{"compound": "Zn2Sn2AsP2Sb", "space_group": "P1", "method": "GGA-PBEsol", "volume [Å3/atom]": 24.9}
{"compound": "Ti5Cu", "space_group": "Cmmm", "method": "EAM (force field)", "volume [Å3/atom]": 16.9}
{"compound": "LaCoIrGe2", "space_group": "I-4m2", "method": "GGA-PBEsol", "volume [Å3/atom]": 17.5}
{"compound": "Co2PdAu5Ni6", "space_group": "C2", "method": "EAM (force field)", "volume [Å3/atom]": 13.5}
{"compound": "NiRh3Ag2Cu6", "space_group": "I4mm", "method": "r²SCAN", "volume [Å3/atom]": 13.1}
{"compound": "MnFe3Al2B4", "space_group": "Cm", "method": "GGA-PBEsol", "volume [Å3/atom]": 9.0}
{"compound": "Mn3Co", "space_group": "P6_3/mmc", "method": "r²SCAN", "volume [Å3/atom]": 10.2}
{"compound": "TiNiAl5", "space_group": "Cm", "method": "HSEsol", "volume [Å3/atom]": 15.0}
{"compound": "KTmS2", "space_group": "R-3m", "method": "r²SCAN", "volume [Å3/atom]": 25.3, "experimental value": "volume 24.92 Å³/atom (293 K, diffraction)"}
{"compound": "W7Co6", "space_group": "R-3m", "method": "GGA-PBEsol", "volume [Å3/atom]": 12.9}
{"compound": "VGaO3", "space_group": "P6_3/mmc", "method": "r²SCAN", "volume [Å3/atom]": 10.3}
{"compound": "Mg3CoF8", "space_group": "C2/m", "method": "MACE-MPA-0 (machine-learned potential)", "volume [Å3/atom]": 11.7}
{"compound": "ScSbO4", "space_group": "P2_1/c", "method": "vdW-DF3-opt2", "volume [Å3/atom]": 12.1}
{"compound": "Pb2SSe", "space_group": "P4/nmm", "method": "r2SCAN+SOC", "volume [Å3/atom]": 27.9}
{"compound": "La3NiAl3Ge2", "space_group": "P-62m", "method": "r²SCAN", "volume [Å3/atom]": 22.3}
{"compound": "SnSiTe3", "space_group": "P-31m", "method": "rev-vdW-DF2", "volume [Å3/atom]": 31.2}